Calculated properties

At the LDA level, D03 Fe3Ge (+3% biaxial strain in (110), no Poisson relaxation) shows a net magnetic moment μ of 1.40 Bohr magnetons per atom. Measurements on unstrained Fe3Ge (Fm-3m) find a saturation moment per atom of 1.323 μB (saturation magnetisation).
At the r2SCANh level, triclinic InFeCl6 (No. 2) shows a net magnetic moment μ of 0.00 Bohr magnetons per atom.
At the optPBE-vdW level, Mn2Co (P-3m1) (remark: doubtful) shows a net magnetic moment μ of 1.61 Bohr magnetons per atom.
At the HSE06 level, orthorhombic Mn2IrB2 (No. 65) shows a net magnetic moment μ of 1.55 Bohr magnetons per atom.
At the r²SCAN level, orthorhombic YCo (No. 63) (in the YGe lattice) shows a net magnetic moment μ of 0.37 Bohr magnetons per atom. Experiment gives YCo (amorphous) a saturation moment per atom of 0.3 μB (film, 4.2 K).
According to r2SCAN+rVV10, rhombohedral iron cyanamide (FeCN2) (No. 166) has a net magnetic moment μ of 0.00 Bohr magnetons per atom.
According to LDA, VZn3 (P63/mmc) has a net magnetic moment μ of 0.16 Bohr magnetons per atom.
According to HSE06, Pt8Ni2ZnHg (I4/mmm) has a net magnetic moment μ of 0.30 Bohr magnetons per atom.
At the PBEsol level, Mo2SnS6 (P-3m1) (on the lattice of Hf2SnS6) shows a net magnetic moment μ of 0.00 Bohr magnetons per atom.
At the r²SCAN level, cubic MnFeGa2 (No. 225) (in the MnFeAl2 lattice) shows a net magnetic moment μ of 1.34 Bohr magnetons per atom.
At the PBEsol level, TiCoGe (P-62m) (-2.4% uniaxial strain along [11-20]) shows a net magnetic moment μ of 0.00 Bohr magnetons per atom.
At the vdW-DF-cx level, cubic Sc2IrCo (No. 225) shows a net magnetic moment μ of 0.05 Bohr magnetons per atom.
According to PBEsol+SOC, FeCu3C6N6 (P-31m) has a net magnetic moment μ of 0.06 Bohr magnetons per atom.
At the LDA level, hexagonal TiVGe (No. 189) shows a net magnetic moment μ of 0.09 Bohr magnetons per atom.
At the r²SCAN level, tetragonal Rh6CuNiAl4 (No. 139) ((100) biaxial strain, ε = -0.75%) shows a net magnetic moment μ of 0.16 Bohr magnetons per atom.
At the PBEsol level, rhombohedral CaMnF6 (No. 148) ((0001) biaxial strain, ε = +0.5%) shows a net magnetic moment μ of 0.38 Bohr magnetons per atom.
At the MS-PBEl level, monoclinic CsVS2 (No. 15) (ε_[010] = -3%, uniaxial) shows a net magnetic moment μ of 0.00 Bohr magnetons per atom.
According to revTPSS, cubic WFe3 (No. 221) has a net magnetic moment μ of 0.59 Bohr magnetons per atom.
At the HISS level, tetragonal In2CuO4 (No. 130) (remark: not the ground state) shows a net magnetic moment μ of 0.14 Bohr magnetons per atom.
According to HSE06, rhombohedral ZnRhF6 (No. 148) (+2.4% biaxial strain in (0001), no Poisson relaxation) has a net magnetic moment μ of 0.12 Bohr magnetons per atom.
According to vdW-DF2, VTe2 (P-3m1) has a net magnetic moment μ of 0.41 Bohr magnetons per atom.
According to vdW-DF-cx, tetragonal RhNi2Co3 (No. 123) has a net magnetic moment μ of 1.18 Bohr magnetons per atom.
At the HSE06 level, orthorhombic BaSrCaFeO5 (No. 44) shows a net magnetic moment μ of 0.44 Bohr magnetons per atom.
According to r2SCAN+SOC, hexagonal NiGaO3 (No. 194) ((11-20) biaxial strain, ε = +1%) has a net magnetic moment μ of 0.20 Bohr magnetons per atom.